According to LDA, VFeCoNi (Pmmm) (with the lattice vectors of VRuCoNi) (remark: doubtful) has a total magnetic moment per atom of 0.44 μ_B/atom.

At the OFR2 level, V3Fe2Pt (P3m1) (remark: doubtful) shows a total magnetic moment per atom of 0.41 μ_B/atom.

According to PBEsol+SOC, Co5Zn3 (Cmmm) has a total magnetic moment per atom of 0.83 μ_B/atom.

At the HSEsol level, Ti2RuFeO6 (Cm) shows a total magnetic moment per atom of 0.40 μ_B/atom.

According to optB88-vdW, TaVTi2Se8 (P-1) (with the lattice vectors of TaVSn2Se8) has a total magnetic moment per atom of 0.17 μ_B/atom.

At the optPBE-vdW level, Fe6PtPd (C2/m) (P4/mmm order) shows a total magnetic moment per atom of 2.04 μ_B/atom.

According to r²SCAN, Mn3Si2Te6 (manganese silicon telluride) (P-31c) (pressurized to 6 GPa) (remark: not the ground state) has a total magnetic moment per atom of 1.02 μ_B/atom.

According to PBEsol, Mn3Ni5 (R-3m) (pressurized to 2.5 GPa) (remark: doubtful) has a total magnetic moment per atom of 0.05 μ_B/atom.

At the HSE06 level, Pd8Mn (I4/mmm) shows a total magnetic moment per atom of 0.81 μ_B/atom.

According to vdW-DF2, PbMnWO6 (P312) (up-up-down-down magnetic structure) has a total magnetic moment per atom of 0.00 μ_B/atom.

At the WC level, U2NiZnSn2 (P-6m2) (+3% (0001) biaxial strain, out-of-plane dimension fixed) shows a total magnetic moment per atom of 0.89 μ_B/atom.

At the r²SCAN level, NpNi2Si2 (I4/mmm) (+2.25% equibiaxial strain in (110)) shows a total magnetic moment per atom of 0.10 μ_B/atom.

At the r²SCAN level, TbMnSb2 (P4/nmm) (-1.2% equibiaxial strain in (001)) shows a total magnetic moment per atom of 1.56 μ_B/atom.

According to PBEsol, CoPd (R-3m) (at 10 GPa) has a total magnetic moment per atom of 1.04 μ_B/atom. In experiments on CoPd (alloy, Fm-3m) at ambient pressure, the saturation moment per atom is 1.165 μB (magnetic induction).

According to r²SCAN, Ba2FePbO6 (Fm-3m) (remark: not the ground state) has a total magnetic moment per atom of 0.39 μ_B/atom.

At the GAM level, AgKMnTe2 (I-4m2) shows a total magnetic moment per atom of 0.00 μ_B/atom.

At the rVV10 level, TiCo6Pt5 (Cmmm) shows a total magnetic moment per atom of 0.81 μ_B/atom.

According to optB88-vdW+U+SOC, Gd2AgZn (P4/mmm) (+2% equibiaxial strain in (001)) has a total magnetic moment per atom of 3.70 μ_B/atom.

At the vdW-DF-cx level, C16H28CuN2O2 (C2/c) (-2.25% (100) biaxial strain, out-of-plane dimension fixed) shows a total magnetic moment per atom of 0.02 μ_B/atom.

According to PBEsol, Mn3Co4Ga (P4/mmm) has a total magnetic moment per atom of 1.50 μ_B/atom.

At the PBEsol level, tetragonal molybdenum dioxide (remark: doubtful: the cells may differ in a second way, such as a distortion that only some of them made, so their differences needn't come from the stated change) shows a total magnetic moment per atom of 0.62 μ_B/atom.

According to r²SCAN, Fe3MnNi12 (P4/mmm) has a total magnetic moment per atom of 1.35 μ_B/atom.

At the PBEsol level, V3As2 (P4/m) shows a total magnetic moment per atom of 0.14 μ_B/atom.

At the HISS level, Fe5CoRh2 (I4/mmm) (-2.25% biaxial strain in the (001) plane) shows a total magnetic moment per atom of 2.39 μ_B/atom.